Computed values

Task: estimate the DFT (r2SCAN) result for Ti5VC3 (space group C2/m).
Answer: calculated bandgap 0.00 eV

Task: estimate the r²SCAN+rVV10 result for Bi4Se3S3 (space group R3m).
Answer: calculated bandgap 0.64 eV

Task: estimate the DFT (r2SCAN) result for titanium aluminum carbide (Ti$_3$AlC$_4$) (space group No. 221).
Answer: calculated bandgap 0.00 eV

Q: What does hybrid DFT (HSE06) give for SrGa$_2$As$_2$O$_7$ (space group No. 62)?
A: The calculated bandgap is 4.44 eV.

Task: estimate the DFT (r2SCAN) result for yttrium zirconium nitride (Y$_2$ZrN$_3$) (space group No. 164).
Answer: calculated bandgap 0.00 eV

Task: estimate the r²SCAN+D4 result for Bi2SeS2 (space group R-3m).
Answer: calculated bandgap 1.14 eV

Task: estimate the DFT (r2SCAN) result for Zr$_3$GeN (space group No. 63).
Answer: calculated bandgap 0.00 eV

Task: estimate the DFT (r2SCAN) result for ordered AgIn$_{0.5}$Ga$_{0.5}$Se$_2$ (space group No. 82).
Answer: calculated bandgap 0.62 eV
Measurements on AgIn0.5Ga0.5Se2 (alloy, I-42d) find a band gap of 1.4 eV (optical transmission edge).

Task: estimate the DFT (r2SCAN) result for scandium titanium antimonide (ScTiSb) (space group No. 129).
Answer: calculated bandgap 0.00 eV

Task: estimate the HSE06 with spin-orbit coupling result for cubic indium germanate.
Answer: calculated bandgap 3.09 eV
Measurements on In2Ge2O7 (C2/m) find a band gap of 4.43 eV.

Task: estimate the DD-RSH-CAM with spin-orbit coupling result for zinc gallium aluminum oxide (ZnGaAlO$_4$) (space group No. 74).
Answer: calculated bandgap 6.78 eV

Q: What does DFT (r2SCAN) give for HfGeO4 (space group I41/a)?
A: The calculated bandgap is 5.00 eV.

Task: estimate the DFT (r2SCAN) result for intermetallic MnPtAl (space group No. 194).
Answer: calculated bandgap 0.00 eV

Task: estimate the G0W0 with spin-orbit coupling result for magnesium cadmium oxide (Mg$_2$CdO$_3$) (space group No. 164).
Answer: calculated bandgap 4.34 eV

Task: estimate the DD-r²SCANH with spin-orbit coupling result for Li4Ta3NbO12 (space group R3).
Answer: calculated bandgap 5.87 eV
Experimentally, LiNb0.25Ta0.75O3 (alloy, R3c) has a band gap of 4.18 eV (diffuse reflectance).

Q: What does hybrid DFT (HSE06) give for Cd2AsBr (space group I-42d, #122)?
A: The calculated bandgap is 1.38 eV.

Q: What does DFT (r2SCAN) give for calcium tantalum boride (CaTaB$_4$) (space group No. 55)?
A: The calculated bandgap is 0.00 eV.

Q: What does DD-RSH-CAM with spin-orbit coupling give for lanthanum cadmium oxide (La$_2$CdO$_4$) (space group No. 62)?
A: The calculated bandgap is 4.68 eV.

Q: What does hybrid DFT (HSE06) give for calcium yttrium niobium oxide (Ca$_2$YNbO$_6$) (space group No. 14)?
A: The calculated bandgap is 5.04 eV.

Task: estimate the DD-r²SCANH with spin-orbit coupling result for rock salt strontium oxide (space group No. 225).
Answer: calculated bandgap 6.11 eV
In experiments on it, the band gap is 6.0 eV.

Q: What does DFT (r2SCAN) give for scandium hafnium nitride (ScHf$_5$N$_6$) (space group No. 12)?
A: The calculated bandgap is 0.00 eV.

Task: estimate the hybrid DFT (HSE06) result for SrAs2O6 (space group P-31m).
Answer: calculated bandgap 5.60 eV

Q: What does GW (G0W0 from r²SCAN) give for Sn(SeO$_3$)$_2$ (tin(IV) selenite) (space group No. 14) (start: r²SCAN)?
A: The calculated bandgap is 6.05 eV.

Task: estimate the hybrid DFT (HSE06) result for chalcopyrite BeSnAs2 (space group I-42d).
Answer: calculated bandgap 1.32 eV